At the optB88-vdW level, TiSi2O6 (C222) (at 5 GPa) shows a calculated smallest direct gap of 4.394 eV.
According to DFT-LDA, Na2Li2SrP2 (R-3m) has a calculated smallest direct gap of 1.282 eV.
Measurements on CuAlS2 (I-42d) find a band gap of 3.55 eV (as the free exciton's energy, at 10 or 77 K, by photoluminescence, on a single crystal). According to LC-ωPBE, chalcopyrite CuAlS2 (I-42d) has a calculated smallest direct gap of 7.974 eV.
At the DD-r2SCANH level, MgPb2Se3 (Immm) (+3% biaxial strain in the (001) plane) shows a calculated smallest direct gap of 1.702 eV.
According to rev-vdW-DF2, Ga4In2SeS5 (Cm) (+1.8% shear strain between [010] and [100]) has a calculated smallest direct gap of 0.843 eV.
According to DFT (PBEsol), GaSc3N4 (P-6m2) has a calculated smallest direct gap of 1.347 eV.
According to hybrid DFT (HSE06), RbKH2I4 (I422) (+3% uniaxial strain along [100]) has a calculated smallest direct gap of 4.647 eV, an energy relative to the unstrained cell of 1.270 meV/atom and a uniaxial stress, positive in tension of 0.310 GPa.
According to PBE0, AlGaIn2P4 (R3m) (+1.6% biaxial strain in the (0001) plane, other dimensions held) has a calculated smallest direct gap of 2.229 eV.
According to RS-DDH, MgSrO4 (C2) (+1.5% biaxial strain in the (100) plane, other dimensions held) has a calculated smallest direct gap of 6.450 eV and a median energy of the optical transitions of 12.97 eV.
According to GW (G0W0 from r2SCAN), C4H5NO4S (P-1) (+2% biaxial strain in the (100) plane) has a calculated smallest direct gap of 6.660 eV.
According to M06-HF, ZrNa2SeO6 (R-3) has a calculated smallest direct gap of 11.46 eV.
According to mBJ, Zn3HgS2Se2 (R3m) (+2% biaxial strain in the (0001) plane, other dimensions held) has a calculated smallest direct gap of 1.354 eV.
At the DFT (r2SCAN) level, Sn2Zn2As3P (C2) shows a calculated smallest direct gap of 0.532 eV.
At the hybrid DFT (HSE06) level, Zn3Pb3S2Se4 (P-3m1) (remark: doubtful: the gap is so narrow that the bands may be crossed or inverted) shows a calculated smallest direct gap of 0.978 eV.
According to evGW0@PBEsol, SnY2ZnN4 (I-42m) has a calculated smallest direct gap of 2.465 eV.
According to revPBE0, HIrS2 (Pmn2_1) has a calculated smallest direct gap of 2.536 eV and a median energy of the optical transitions of 5.766 eV.